According to PBE+D3(BJ), Sn9Se16Cl2 (#12) (closely spaced impurity pair) has a calculated energy gap between occupied and unoccupied states of 0.000 eV.
According to PBEsol, the (11-20) face of ordered Cd0.5Zn0.5Se (#160) (film 4.1 angstroms in thickness) has a calculated electronic band gap of 2.1 eV. When bulk Cd0.5Zn0.5Se (alloy, F-43m) is measured, the band gap is 2.1 eV (experimental value quoted from Adachi's 2009 compilation).
According to MACE-MPA-0 (machine-learned potential), In2AlGaO6 (Cm) has an E_f of -2.1 eV/atom.
According to PBE, a neutral Sb vacancy (site 1 of 3) in Al3AsSb2 (P-4m2) (24-atom cell, from the pure elements) has an E_f of 3.1 eV.
According to PET-MAD-S 1.6 (machine-learned potential), the (100) surface of PtPdSi2 (Pmn21) (3.5 Å film) has a surface energy σ of 1.3 J/m2.
According to PBE, GeS (#160) (-3% biaxial strain in the (0001) plane) (remark: doubtful) has a c lattice constant of 10.57 Å.
According to PBE+D3, a neutral In vacancy in zinc-blende InAs (F-43m) (32-atom cell, As-rich) has an E_f of 2.9 eV.
At the HSE06 level, the (11-20) face of TiSi3C4 (#156) (film 6.3 angstroms in thickness) shows an electron affinity χ of 3.4 eV.
According to PBE+D3(BJ), a neutral vacancy on the Nb sublattice in WNbSe2Te2 (#156) (24-atom cell, μi = μi(pure element)) has an E_f of 3.0 eV.
At the optB88-vdW level, the (001) face of W2Mo (#139) (film 9.5 angstroms in thickness) shows a work function of 4.4 eV.
At the HSE06 level, the (11-20) face of Hg3SSeTe (#156) (film 6.7 angstroms in thickness) shows a calculated smallest valence-to-conduction band gap at the same k-point of 1.422 eV.
At the LDA level, a Si atom occupying an Al lattice site in CsCl-type RuAl (sublattice concentration 1/16) shows a N(E) within ~0.4 eV of EF of 0.676 states/eV per atom.
At the PBEsol level, Sn2Pb2P2BrCl (#10) shows a highest Γ-point phonon frequency of the simulation cell of 252.1 cm⁻¹ and an alloy formation enthalpy from the P2/m parent compounds SnPbPBr and SnPbPCl of -0.315 meV atom⁻¹.
According to MACE-MPA-0 (machine-learned potential), the (100) face of YNi2Si2 (#139) (film 3.9 angstroms in thickness) has a surface energy σ of 1.6 J/m2.
According to PBEsol, a two-dimensional crystal of ordered MoTe0.5Se1.5 has an average distance from each atom to its closest neighbor of 2.556 Å, a distance between the outermost atomic planes of 3.716 Å, a unit-cell parameter a of 3.262 Å, a unit cell dimension b of 6.052 Å, an average distance from Te to its 3 nearest neighbors of 2.795 Å and an average distance from Se to its 3 nearest neighbors of 2.538 Å.
At the HSE06 level, a Cd atom occupying an Ag lattice site in KAg2SbS4 (#121) (sublattice concentration 1/8) (remark: doubtful) shows a total spin moment ms of the cell of 1 μ_B.